Computed values

C4H9NO4Se (#7) by HSE06+D3 => volume 10 Å³/atom
BaRa2In3Si3H3 (R3) by DFT-r2SCAN => volume 24 Å³/atom
double perovskite AlNbO6Sr2, +1.5% biaxial strain in the (111) plane by HISS => volume 12 Å³/atom
Li3AcSb2 (P-3m1) by DFT-HSE06 => volume 24 Å³/atom
ordered YAs0.5Sb0.5 (#164) by DFT-PBEsol => volume 27 Å³/atom
ordered TiSbTe0.5Se0.5 (#44), at 1 GPa by PET-OMat-S (machine-learned potential) => volume 22 Å³/atom
ordered KGeBr2I0.5Cl0.5 (#6) by DFT-PBEsol => volume 33 Å³/atom
C2Cl2FNS (#19), +2.4% biaxial strain in the (001) plane by rVV10 => volume 20 Å³/atom [experiment: unstrained C2Cl2FNS (P212121): volume = 20.56 Å³/atom (193 K, diffraction)]